DFT results

RbCuZrSe$_{3}$ in Cmcm, #63 | optB88-vdW | cell volume per atom 25 Å3/atom
skutterudite iridium triantimonide | MS2 | cell volume per atom 25 Å3/atom; vs measured: volume = 24.73 Å³/atom (diffraction)
NbNi$_{3}$ in Pmmn, #59 | revTPSS | cell volume per atom 12 Å3/atom; vs measured: volume = 12.32 Å³/atom (diffraction)
hexagonal perovskite Ba$_{5}$Ta$_{4}$O$_{15}$ | DFT-r2SCAN | cell volume per atom 14 Å3/atom; vs measured: volume = 14.23 Å³/atom (diffraction)
FeCr2O4 in Fd-3m | RPBE | cell volume per atom 11 Å3/atom; vs measured: volume = 10.50 Å³/atom (diffraction)
Tl$_{2}$CdSnSe$_{4}$ in I$\bar{4}$2m, #121 | DFT-r2SCAN | cell volume per atom 29 Å3/atom
Na$_{3}$MoO$_{4}$Cl in P4/nmm, #129 | HSE06+D3 | cell volume per atom 16 Å3/atom; vs measured: volume = 16.66 Å³/atom (296 K, diffraction)
antiperovskite MgNi$_{3}$C | DFT-r2SCAN | cell volume per atom 11 Å3/atom
Ba$_{3}$Gd$_{2}$P$_{4}$S$_{16}$ in Pbcn, #60 | PBE0 | cell volume per atom 26 Å3/atom; vs measured: volume = 24.87 Å³/atom (293 K, diffraction)
thorium oxytelluride in P4/nmm, #129 | DFT-PBEsol | cell volume per atom 21 Å3/atom; vs measured: volume = 21.27 Å³/atom (100 K, diffraction)
hexagonal ReB2 in P63/mmc | PET-OMATPES (a learned potential that was trained on r²SCAN), at its own relaxed structure and not DFT's | cell volume per atom 9 Å3/atom; vs measured: volume = 9.08 Å³/atom (diffraction)
α-selenium dioxide | revPBE | cell volume per atom 20 Å3/atom; vs measured: volume = 14.58 Å³/atom (139 K, diffraction)
barium nickel tungstate in Fm$\bar{3}$m, #225 | LAK | cell volume per atom 14 Å3/atom; vs measured: volume = 13.12 Å³/atom (diffraction)
scheelite-type BaWO4 in I41/a | DFT-PBEsol | cell volume per atom 16 Å3/atom
Pr$_{2}$Te$_{4}$O$_{11}$ in C2/c, #15 | DFT-PBEsol | cell volume per atom 15 Å3/atom; vs measured: volume = 15.30 Å³/atom (diffraction)
KTP-type thallium titanyl phosphate | r²SCANh | cell volume per atom 14 Å3/atom; vs measured: volume = 13.72 Å³/atom (293 K, diffraction)
D019 yttrium trialuminide | DFT-PBEsol | cell volume per atom 19 Å3/atom
CeRh$_{3}$ in Pm$\bar{3}$m, #221 | r²SCAN+D4 | cell volume per atom 16 Å3/atom; vs measured: volume = 16.28 Å³/atom (diffraction)
RhGa$_{3}$ in P4$_{2}$/mnm, #136 | rev-vdW-DF2 | cell volume per atom 18 Å3/atom; vs measured: RhGa3 (Cmc21): volume = 15.56 Å³/atom (diffraction)
A15 Mo$_{3}$Al | PBE0 | cell volume per atom 15 Å3/atom
La$_{3}$Ni in Pnma, #62 | optB86b-vdW | cell volume per atom 29 Å3/atom
gallium arsenide | vdW-DF-cx | cell volume per atom 23 Å3/atom; vs measured: volume = 22.59 Å³/atom (diffraction)
barium manganese fluoride in Cmc2$_{1}$, #36 | vdW-DF3-opt2 | cell volume per atom 16 Å3/atom; vs measured: volume = 15.93 Å³/atom (255 K, diffraction)
Rb2CO3 in P21/c | vdW-DF3-opt2 | cell volume per atom 17 Å3/atom; vs measured: volume = 17.97 Å³/atom (diffraction)